We ran DFT-PBE on PdFe (space group Pm-3m) (remark: not the ground state) and found that its volume is 14.4 Å³/atom. We ran PET-MAD-S 1.6 (machine-learned potential) on eitelite Na₂MgC₂O₆ (P = 2.5 GPa) and found that its volume is 10.0 Å³/atom. In the lab, Na2MgC2O6 (R-3) at ambient pressure shows a volume of 10.52 Å³/atom (diffraction). When GdYbAl2O6 (space group P-3m1) (at 10 GPa) is calculated with CHGNet 0.3.0+D3(BJ) (machine-learned potential), the volume is 11.2 Å³/atom. When InAlO₃ (space group C2/m, No. 12) is calculated with DFT (LDA), the volume is 10.6 Å³/atom. We ran DFT-PBE on CaPbAl4Te8 (space group P422) and found that its volume is 32.6 Å³/atom. When NbW₃S₈ (space group Pmm2, No. 25) is calculated with r2SCAN+rVV10, the volume is 18.4 Å³/atom. We ran rev-vdW-DF2 on BPS4 (space group I222) (+2.4% biaxial strain in the (001) plane) and found that its volume is 21.8 Å³/atom. As measured, unstrained BPS4 (I222) has a volume of 22.15 Å³/atom (diffraction). When Pb₂TiNbO₆ (space group P4/mmm, No. 123) is calculated with DFT-PBEsol, the volume is 12.6 Å³/atom. We ran SevenNet-l3i5 (machine-learned potential) on La₂FeAlO₆ (space group Fm3̄m, No. 225) (P = 12 GPa) and found that its volume is 10.9 Å³/atom. When HfTi3O8 (space group Immm) (-1% uniaxial strain along [010]) is calculated with MACE-MPA-0+D3(BJ) (machine-learned potential), the volume is 10.9 Å³/atom. We ran DFT-PBEsol on Ag₂BiS₃ (space group P2₁/c, No. 14) and found that its volume is 23.3 Å³/atom. When CsCl-type RhIn (space group Pm-3m) is calculated with DFT-PBE, the volume is 17.0 Å³/atom. Measurements on it find a volume of 16.32 Å³/atom (diffraction). When ordered CuIn₀.₅Ga₀.₅O₂ (space group P3̄m1, No. 164) is calculated with RPBE, the volume is 13.3 Å³/atom. When RbCuO (space group I4/mmm, No. 139) is calculated with DFT-PBEsol, the volume is 21.2 Å³/atom. As measured, RbCuO (I4/mmm) has a volume of 22.04 Å³/atom (diffraction). We ran MACE-MPA-0 (machine-learned potential) on KCoF3 (space group P4/mmm) and found that its volume is 14.3 Å³/atom. As measured, KCoF3 (Pm-3m) has a volume of 13.49 Å³/atom (diffraction). When Cu2MnSnSe4 (space group Fmm2) is calculated with DFT-PBEsol, the volume is 23.6 Å³/atom. We ran PET-OMat-S (machine-learned potential) on RuNiGe₂ (space group P2₁, No. 4) (-0.8% (010) biaxial strain) and found that its volume is 13.7 Å³/atom. When tetragonal SrRuO₃ (space group I4/mcm, No. 140) (-2.4% (001) biaxial strain) is calculated with DFT-PBE, the volume is 12.1 Å³/atom. Experiment gives unstrained SrRuO3 (Pnma) a volume of 12.08 Å³/atom (diffraction). We ran DFT-PBE on CdHgBe₃Se₅ (space group Imm2, No. 44) (+1.2% [100] uniaxial strain) and found that its volume is 22.0 Å³/atom. We ran DFT (LDA) on ordered Ga₀.₅Al₀.₅N (space group Pmn2₁, No. 31) and found that its volume is 10.7 Å³/atom. When NaCl-type NaH is calculated with rSCAN, the volume is 13.8 Å³/atom. Measurements on NaH (Fm-3m) find a volume of 14.53 Å³/atom (diffraction). When CdTiO₂S (space group P4/mmm, No. 123) is calculated with MACE-MPA-0 (machine-learned potential), the volume is 14.9 Å³/atom. When Li₂SrTa₂S₇ (space group I4/mmm, No. 139) is calculated with DFT-PBE, the volume is 20.9 Å³/atom. When PbFeNb2O7 (space group Cmc21) is calculated with PBE+U, the volume is 15.0 Å³/atom.